First-principles data

[PBEsol] CoHfSi (F-43m, #216): lowest zone-center optical phonon frequency (negative if imaginary) = 195.4 cm-1
[MACE-MPA-0 (machine-learned potential)] SbGa₂Al₃N₆ (Cm, #8): lowest zone-center optical phonon frequency (negative if imaginary) = 104.1 cm-1
[PW91] TiTaCoAl (Pmmm): atomic volume = 14.9 Å³ per atom
[PET-MAD-S 1.6 (machine-learned potential)] PdPt (Imma, #74): enthalpy of formation = -0.06 eV/atom
[PW91] Nb₃S₅Se, 2D slab (remark: doubtful): work function φ = 5.94 eV
[revTPSS] Mn₂La₂O₃Se₂ (I4/mmm, #139), spins ferromagnetic: DOS within ~0.2 eV of E_F = 0.127 states/eV per atom, spin polarization P close to the Fermi level = 35.37 %, highest spin magnetic moment among all atomic sites = 4.299 μ_B; vs experimental value: Mn2La2O3Se2 (I4/mmm): ordered moment = 4.15 μB (for Mn, at 6 K, by neutron powder diffraction)
[PBEsol] Pb2Se2VO8Cl (P21), at 2 GPa: atomic volume = 14.9 Å³ per atom; vs experimental value: Pb2Se2VO8Cl (P21) at ambient pressure: volume = 15.75 Å³/atom (293 K, diffraction)
[PBEsol] WNbSi₄ (C2/m, #12), -3% biaxial strain in the (001) plane: DOS within ~0.2 eV of E_F = 0.270 states/eV per atom, strain energy E_s = 36.08 meV atom⁻¹, mean in-plane stress (negative in compression) = -14.15 GPa
[MACE-MPA-0+D3(BJ) (machine-learned potential)] SnSiO₄ (C2, #5), +2.4% biaxial strain in the (010) plane, other dimensions held: strain energy E_s = 5.348 meV atom⁻¹, mean in-plane stress (negative in compression) = 2.026 GPa
[PBEsol] inverse Heusler Mn2CoGe (F-43m), +1% uniaxial strain along [001], other dimensions held (remark: doubtful): DOS within ~0.2 eV of E_F = 0.839 states/eV per atom, Fermi-surface average of v_F = 1.228 10⁵ m/s, spin polarization P close to the Fermi level = 96.58 %, highest spin magnetic moment among all atomic sites = 2.677 μ_B, strain energy E_s = 0.849 meV atom⁻¹, tension-positive uniaxial stress = 2.702 GPa
[PBEsol] Fe6PtCo (P4/mmm): atomic volume = 11.8 Å³ per atom
[revPBE] Nb₂Ta₈C₅ (C2/m, #12), +1.5% uniaxial strain along [100]: DOS within ~0.4 eV of E_F = 0.315 states/eV per atom
[SevenNet-0 (machine-learned potential)] BiSbO4 (P-4m2): atomic volume = 13.3 Å³ per atom; vs experimental value: BiSbO4 (C2/c): volume = 12.86 Å³/atom (293 K, diffraction)
[PBEsol] AlGaIn₂O₄ (P-3m1, #164): atomic volume = 12.2 Å³ per atom
[r2SCAN] FeB₂ (Pnma, #62), +2% biaxial strain in the (010) plane: strain energy E_s = 11.94 meV atom⁻¹, mean in-plane stress (negative in compression) = 13.17 GPa
[RPBE] LiNaI₆O₁₆ (P-4, #81), -0.8% biaxial strain in the (100) plane (remark: doubtful: the cells may differ in a second way, such as a distortion that only some of them made, so their differences needn't come from the stated change): calculated direct band gap = 2.973 eV
[LDA] corundum-type In₂O₃ (R-3c, #167): calculated electronic band gap = 1.10 eV; vs experimental value: optical gap = 3.7 eV (corundum (α))
[PBEsol] Ta5Ge3 (I4/mcm), -0.75% biaxial strain in the (001) plane: DOS within ~0.4 eV of E_F = 0.372 states/eV per atom, strain energy E_s = 2.142 meV atom⁻¹, mean in-plane stress (negative in compression) = -3.042 GPa
[PBE] δ2-MoN, at 10 GPa: DOS within ~0.2 eV of E_F = 0.468 states/eV per atom, Fermi-surface average of v_F = 6.946 10⁵ m/s
[PBEsol] Al₃InZn₂O₈ (R-3m, #166), at 8 GPa: effective mass of electrons = 0.31 m_0
[HSE06@PBE] WSeTe, 2D slab, +0.8% biaxial strain in its plane (remark: doubtful): conduction band minimum below the vacuum level = 3.65 eV
[PBE0] ZnMgO₂ (R-3m, #166), +3% uniaxial strain along [11-20]: calculated electronic band gap = 4.68 eV; vs experimental value: Mg0.5Zn0.5O (alloy): band gap = 4.5 eV (film, metastable solid solution)
[PBEsol] WZrO₅ (Pm, #6), -1.5% biaxial strain in the (100) plane: maximum first-shell bond length around oxygen = 2.169 Å, (100) out-of-plane strain = 0.791 %
[PBEsol] SnPb₇S₄Se₄ (Cmmm, #65), -1% biaxial strain in the (100) plane: atomic volume = 26.5 Å³ per atom